First-principles data

With HSE06 hybrid DFT, we obtain for hexagonal diamond elemental silicon (+3.6% biaxial strain parallel to (0001)) (remark: doubtful: the step to a band edge, which was taken from another method's bands, may not hold here) a computed smallest direct gap of 1.022 eV. In experiments on unstrained Si (diamond, Fd-3m), the smallest direct gap is 3.45 eV (single crystal, onset of direct transitions). With mBJ, we obtain for NaLaHf2O6 (I-42m, no. 121) a computed smallest direct gap of 4.146 eV. Calculations on BaPbZr2O6 (Pmm2, no. 25) (-3% biaxial strain parallel to (001)) with HSE06@PBE yield a computed smallest direct gap of 5.108 eV. Calculations on PbHg2SeTe2 (Imm2) with HSE06@PBE yield a computed smallest direct gap of 0.939 eV. Calculations on Sn2S3Se (Pmc21, no. 26) with DFT-LDA yield a computed smallest direct gap of 0.658 eV. With HSE06@PBE, we obtain for Si5GeN8 (Cc, no. 9) (+2.25% [001]/[010] shear strain) a computed smallest direct gap of 5.703 eV. With GGA-PBEsol, we obtain for PbSbAsO6 (P312) (-1.2% biaxial strain in the (0001) plane) a computed smallest direct gap of 2.553 eV. Calculations on Ga4PAs3 (Pm, no. 6) (at p = 0.5 GPa) with PBE+D3 yield a computed smallest direct gap of 0.930 eV. When Ga4PAs3 (alloy, F-43m) is measured, the band gap is 1.72 eV (film, photoluminescence). With GGA-PBE, we obtain for Ga4P2AsSb (Pmm2, no. 25) (-2% biaxial strain parallel to (100)) a computed smallest direct gap of 0.419 eV. With RPBE, we obtain for a sheet of BiSbSe3 a computed smallest direct gap of 1.098 eV. Calculations on SnCO4 (C2, no. 5) (at p = 7.5 GPa) with GGA-PBE yield a computed smallest direct gap of 0.794 eV. Calculations on Ca3Zr2O7 (I4/mmm) with SCAN yield a computed smallest direct gap of 3.950 eV. With DFT-LDA, we obtain for WMoS3Se (P3m1, no. 156) a computed smallest direct gap of 1.296 eV. With revTPSS, we obtain for CaPbTi2O6 (P4/mmm, no. 123) a computed smallest direct gap of 2.127 eV. Calculations on Sc2AlN3 (P-3m1, no. 164) ([0001] axis strained by +1.6%, remaining dimensions unchanged) with GGA-PBE yield a computed smallest direct gap of 1.853 eV. With r2SCAN meta-GGA, we obtain for Ba2CaTi3O9 (Amm2) a computed smallest direct gap of 3.090 eV. Calculations on Pb3Ti2SnO9 (Cm, no. 8) (-3% axial strain in the [001] direction) with HSEsol yield a computed smallest direct gap of 3.389 eV. Calculations on B3PAs2 (Imm2, no. 44) ((100) in-plane biaxial strain of +2.4%, no out-of-plane cell relaxation) with HSE06@PBE yield a computed smallest direct gap of 2.489 eV. Calculations on Sr2CaO3 (P-3m1, no. 164) with revPBE+D3 yield a computed smallest direct gap of 3.606 eV. Calculations on anatase-type tin(IV) oxide with HSE06 hybrid DFT yield a computed smallest direct gap of 3.749 eV. When SnO2 (tetragonal, P42/mnm) is measured, the band gap is 3.6 eV. Calculations on a 2D form of GeSe (germanium(II) selenide) (biaxial in-plane strain ε = +1%) with PBE+D3 yield a computed smallest direct gap of 2.506 eV. Calculations on InBr (indium monobromide) (Pm-3m, no. 221) with HSE06 hybrid DFT yield a computed smallest direct gap of 1.671 eV. In experiments on InBr (Cmcm), the smallest direct gap is 2.33 eV (2 K, polarised reflection). With GGA-PBE, we obtain for 1T-stannic selenide (P-3m1, no. 164) (+3% axial strain in the [1-100] direction) a computed smallest direct gap of 0.509 eV. As measured, unstrained SnSe2 (CdI2 type, P-3m1) has a smallest direct gap of 1.97 eV (single crystal, 77 K, allowed direct transitions, optical absorption edge). With HSE06 hybrid DFT, we obtain for stannite Cu2CdSiTe4 (I-42m, no. 121) (at p = 4 GPa) a computed smallest direct gap of 1.445 eV. Calculations on W2TeO9 (Cmmm) (at 2.5 GPa) with GGA-PBE yield a computed smallest direct gap of 1.407 eV. Calculations on CdZnSe2 (R3m, no. 160) with PBE+D4 yield a computed smallest direct gap of 0.648 eV. As measured, CdZnSe2 (alloy, F-43m) has a band gap of 2.1 eV (experimental value quoted from Adachi's 2009 compilation). With r2SCAN meta-GGA, we obtain for TiSi3O8 (Cmmm, no. 65) a computed smallest direct gap of 2.264 eV. Calculations on TiSiO4 (titanium orthosilicate) (P2, no. 3) (+0.8% axial strain in the [010] direction) with HSE06 hybrid DFT yield a computed smallest direct gap of 5.757 eV. Calculations on hexagonal GeSb2Te4 (R-3m) with LDA (VWN) yield a computed smallest direct gap of 0.233 eV. With GGA-PBEsol, we obtain for Ge5SiN8 (I-4) a computed smallest direct gap of 2.304 eV. With HSE06 hybrid DFT, we obtain for BaSrTi2O6 (Amm2) a computed smallest direct gap of 3.725 eV. As measured, BaSrTi2O6 (alloy, Pm-3m) has a smallest direct gap of 3.96 eV (film, optical transmittance). Calculations on Hf2SnSiO8 (I-4m2, no. 119) ((100) in-plane biaxial strain of +4.5%, no out-of-plane cell relaxation) with r2SCAN meta-GGA yield a computed smallest direct gap of 3.320 eV.